DFT results

* TiGeN2O (Cc): hybrid DFT (HSE06) theoretical bandgap 3.98 eV
* orthorhombic CsAlBr4 (cesium tetrabromoaluminate) (Pnma): DFT-PBE theoretical largest energy gap near the Fermi level 4.215 eV, theoretical E_LUMO − E_HOMO 4.215 eV
* trigonal AsGaInN (11-20) (P3m1), 3.7 Å thick film: DFT-PBE EA 3.83 eV
* rhombohedral In4Te3 (tetraindium tritelluride) (R-3m), (10-11) surface plane, 3.7 Å thick film: DFT (r2SCAN) (remark: doubtful) mean density of states in a window of roughly ±0.2 eV centred on E_F 0.444 states/eV per atom
* orthorhombic NbW (010) (Cmme), 9.2 Å thick film: DFT-PBE mean density of states in a window of roughly ±0.2 eV centred on E_F 0.931 states/eV per atom
* NbS4W, 2D sheet: DFT (r2SCAN) work function φ 6.01 eV
* tetragonal CGeSi2 (P-4m2): GFN1-xTB (tight binding) (remark: doubtful: the cell and its end members may not have kept one structure) SiGe–SiC mixing energy (F-43m endmembers as reference) 196.2 meV per atom
* WSSe (P3m1): PBE+D3(BJ) E_form -0.74 eV per atom
* tetragonal Hg2STe (P-4m2), neutral Te-on-Hg antisite (TeHg), referenced to the elemental phases, 32 atoms per supercell, biaxial ε_∥ = -0.5% in (001): DFT-PBE formation enthalpy 1.59 eV
* hexagonal Cu3Sn (P63/mmc): DFT-PBE atomic volume 14.6 Å³/atom; vs expt.: Cu3Sn (Cmcm): volume = 14.28 Å³/atom (293 K, diffraction)
* monoclinic GeSb2SnTe5 (Cm): DFT-PBEsol E_form -0.10 eV per atom
* orthorhombic HfTiO4 (hafnium titanate) (Pmn21), (100) surface plane, 3.9 Å thick film: hybrid DFT (HSE06) theoretical bandgap 5.90 eV; vs expt.: HfTiO4 (orthorhombic, Pbcn): optical gap = 3.42 eV (nanostructure, nanocrystalline sputtered film, allowed indirect transition, optical transmission)
* trigonal PtSe8Sn3 (P-3m1), neutral Se monovacancy (VSe) (site 2 of 4), periodic cell with 36 atoms: DFT (LDA) theoretical E_LUMO − E_HOMO 0.000 eV
* trigonal GeSi (11-20) (P3m1), 7.9 Å slab, dangling bonds saturated with H: DFT-PBE EA 3.37 eV
* CoIrSi2, (001)-cut slab, thickness ≈ 9 Å, Pt substituted for the outermost Ir: PBE+SOC work function φ 4.75 eV
* Hf3C2N (C2/m): PET-MAD-S 1.6 (machine-learned potential) polycrystalline shear modulus in the Voigt-Reuss-Hill approximation 169.8 GPa, Young's modulus (Voigt–Reuss–Hill average) 406.2 GPa, ν_H 0.196, polycrystalline longitudinal sound velocity 5.882 km s⁻¹, v_t (polycrystal) 3.616 km s⁻¹, Debye temperature Θ_D from the average sound velocity 515.8 K
* Cu (copper), substitutional Ag atom (AgCu), 1/27 substitution: DFT (r2SCAN) mean density of states in a window of roughly ±0.4 eV centred on E_F 0.286 states/eV per atom
* trigonal HfMn8Zr3 (P3m1): DFT-PBEsol net magnetization 0.31 Bohr magnetons per atom
* rhombohedral Co4GeSi3 (R3), Ga substitutional on Ge (GaGe), 1/4 substitution: DFT-PBE (remark: doubtful: it includes the strain energy of another functional's geometry) energy of substitution -0.18 eV
* AlGa2B3N6 (Cm), (010) surface, 12.9 Å film: DFT-PBEsol (remark: doubtful: the cells may differ in a second way, such as a distortion that only some of them made, so their differences needn't come from the stated change) ionization potential 4.92 eV
* triclinic AlAs7In6 (P1), neutral As monovacancy (VAs) (site 5 of 7), periodic cell with 28 atoms: AM05 theoretical E_LUMO − E_HOMO 0.000 eV
* MgAg3, (111) film, about 7 Å thick: DFT (LDA) (remark: doubtful) work function φ 4.49 eV
* tetragonal FeNi2 (001) (I4/mmm), 21.2 Å thick film: DFT-PBE work function φ 4.53 eV
* monoclinic AsB2N (Cm): DFT-PBEsol mean density of states in a window of roughly ±0.2 eV centred on E_F 0.203 states/eV per atom, mean carrier speed at the Fermi energy 5.134 10⁵ m/s
* SrTiO3 (Amm2), neutral O vacancy (site 2 of 2), 30-atom cell: DFT-PBEsol average outward breathing displacement of the defect's nearest neighbours 0.043 angstrom, largest displacement of a host atom 0.231 angstrom
* HfSi4C5 (I-4), neutral C interstitial, 40-atom cell: DFT (r2SCAN) largest displacement of a host atom 0.763 angstrom
* TaNbB2 (Amm2), Cl substituting for B (site 1 of 2), 25% Cl: DFT-PBEsol mean density of states in a window of roughly ±0.4 eV centred on E_F 0.421 states/eV per atom
* L12 Ag3Au (Pm-3m): DFT-PBE atomic volume 17.8 Å³/atom
* hexagonal AsPTa2 (11-20) (P-6m2), 8.3 Å thick film: DFT-PBEsol work function φ 4.34 eV
* orthorhombic CoGeNiSi (010) (Pmc21), 11.6 Å thick film: DFT-PBEsol specific surface energy 2.25 J m⁻²
* rhombohedral Cd2ClI3 (R-3m), neutral Cd self-interstitial (Cd_i), 24-atom cell, chemical potentials of the pure elements: DFT (LDA) formation enthalpy 1.26 eV
* monoclinic PdSSe (001) (P21/c), 11.6 Å thick film: DFT-PBEsol average nearest-neighbor distance ⟨d_NN⟩ 2.269 angstrom, z_max − z_min of the slab's atomic positions 10.59 angstrom, shortest interatomic distance d_min 2.061 angstrom